Computed values

Compound	Space group	Case	experiment	Functional	Remark	Formation energy per atom [eV/atom]
Nb₃HfN₄	No. 139	-	-	HSE06	-	-1.22
Ga₂Ir	No. 189	-	-	PBEsol	-	-0.38
MoY₃O₆	No. 148	-	-	WC	doubtful: it includes the strain energy of another functional's geometry	-3.26
Mo₂WTaAs₄	No. 38	-	-	PBEsol	-	-0.28
Pb₂Mo	No. 140	-	-	LDA	-	0.30
HfZrO4	I-4m2	-	-	PBEsol	-	-3.50
HgCdBe₂Se₄	No. 82	-	-	PET-OMat-S+D3(BJ) (machine-learned potential)	-	-0.54
Zn4La	I4/mmm	-	Zn4La (Cmcm): formation enthalpy -162 kJ/mol (give or take 0.031, at 298 K, by solution calorimetry in tin)	LDA	-	-0.26
ZnAg₂SiO₄	No. 82	-	-	SevenNet-l3i5 (machine-learned potential)	-	-1.42
Be₃CdSe₃Te	No. 160	-	-	SevenNet-l3i5 (machine-learned potential)	-	-0.60
InKS	No. 11	-	-	RPA@r2SCAN	-	-0.89
Ga5As4Sb	I-4	-	-	PBEsol	-	-0.27
Zn₂CaSr₃N₃Cl₃	No. 8	-	-	PBEsol	-	-1.18
Zn₄CuRuLa₂	No. 38	-	-	optB86b-vdW	doubtful: it includes the strain energy of another functional's geometry	-0.30
InIrBe₄	No. 216	-	-	PET-OMAD-S (machine-learned potential)	-	-0.22
TlSe-type InGaTe2	I4/mcm	-	-	PBEsol	-	-0.27
strontium yttrium niobate	No. 12	-	-	MACE-MPA-0+D3(BJ) (machine-learned potential)	-	-3.29
AuTa	No. 129	(4,4) superlattice	-	HSE06	doubtful: it includes the strain energy of another functional's geometry	-0.09
PbGe₂Si₇	No. 160	-	-	r2SCAN	-	0.14
MoWTa₂P₄	No. 38	-	-	MS1	doubtful: it includes the strain energy of another functional's geometry	-0.64
CdPtNbLi	No. 216	-	-	PBEsol	-	-0.34
ZnCd₃SeTe₃	No. 160	-	-	LDA	-	-0.40
BaRuAs	P4/nmm	-	-	r2SCAN	-	-0.78
SnPdSe₄	No. 12	-	-	r2SCAN+D3(BJ)	-	-0.38
SnAlAgTeS₃	No. 1	-	-	MACE-MPA-0+D3(BJ) (machine-learned potential)	-	-0.53
Ga₄Mg₄P₃N	No. 107	-	-	HSE06	-	-0.32
Zr₄CN₃	No. 65	-	-	r2SCAN	-	-1.80
ordered GaP₀.₈₇₅As₀.₁₂₅	No. 160	-	-	PET-OMAD-S (machine-learned potential)	-	-0.39
CaSn3Se4	Cmmm	-	-	PET-OMat-S (machine-learned potential)	-	-0.81
Nb₅TaAsP₅	No. 44	-	-	MACE-MPA-0 (machine-learned potential)	-	-0.90
CdAuNaS₂	No. 156	-	-	r2SCAN+D3(BJ)	doubtful: it includes the strain energy of another functional's geometry	-0.71
K2MgGeSe3S	Cm	-	-	vdW-DF2	-	-1.15